copper zinc tin selenide (#121), -0.8% uniaxial strain along [110] | PBEsol+U | E_strain 0.339 meV atom⁻¹ | axial stress under uniaxial loading (tensile positive) -0.589 GPa
CdZn3Se4 (#115), -0.75% biaxial strain in the (110) plane | DD-r2SCANH | theoretical bandgap 2.37 eV; vs measured: CdZn3Se4 (alloy, F-43m): band gap = 2.46 eV (film, 15 K, photoluminescence)